DFT results

r2SCAN+rVV10 gives orthorhombic palladium disulfide a volume of 19.1 A^3/atom. Experimentally, it has a volume of 18.99 Å³/atom (diffraction). SevenNet-0 (machine-learned potential) predicts that red copper oxide in Pn-3m, no. 224 has a volume of 13.1 A^3/atom. Experiment gives it a volume of 12.97 Å³/atom (diffraction). PET-MAD-S 1.6 (machine-learned potential) predicts that NaTh in Cmmm has a volume of 30.8 A^3/atom. DFT (PBEsol) predicts that thortveitite-type magnesium diarsenate in C2/m, no. 12 has a volume of 11.9 A^3/atom. In experiments on it, the volume is 11.77 Å³/atom (diffraction). RPBE predicts that NKN in R3, no. 146 has a volume of 13.5 A^3/atom. DFT-LDA predicts that corundum-type gallium sesquioxide has a volume of 9.6 A^3/atom. As measured, Ga2O3 (C2/m) has a volume of 10.44 Å³/atom (273 K, diffraction). DFT (PBE) gives K in Im-3m a volume of 71.8 A^3/atom. Measurements on K (Im-3m) find a volume of 75.62 Å³/atom (diffraction). DFT (PBEsol) predicts that Ga2AlInP4 in Pm has a volume of 21.4 A^3/atom. DFT (r2SCAN) predicts that cadmium monoxide in P42/mnm, no. 136 has a volume of 17.0 A^3/atom. When CdO (Fm-3m) is measured, the volume is 12.94 Å³/atom (diffraction). PET-MAD-S 1.6 (machine-learned potential) predicts that Ga2Al2SbAs3 in Fmm2, no. 42 has a volume of 24.3 A^3/atom. rSCAN predicts that diamond-cubic germanium in Fd-3m, no. 227 has a volume of 22.9 A^3/atom. When Ge (Fd-3m) is measured, the volume is 22.64 Å³/atom (298 K, diffraction). DFT (PBEsol) gives potassium lead tribromide in Amm2, no. 38 a volume of 37.4 A^3/atom. r2SCAN+rVV10 predicts that plumbous bromide in P3m1, no. 156 has a volume of 35.1 A^3/atom. Experimentally, PbBr2 (Pnma) has a volume of 30.34 Å³/atom (diffraction). CHGNet 0.3.0 (machine-learned potential) gives rock-salt TiN in Fm-3m a volume of 9.6 A^3/atom. In experiments on it, the volume is 9.51 Å³/atom (diffraction). DFT (PBEsol) gives the Rh-Co-Ni-Ti compound Rh2CoNiTi4 in P4/mmm, no. 123 a volume of 13.7 A^3/atom. PET-MAD-S 1.6+D3(BJ) (machine-learned potential) gives Bi2Sb2Se3Te3 in Cm a volume of 30.8 A^3/atom.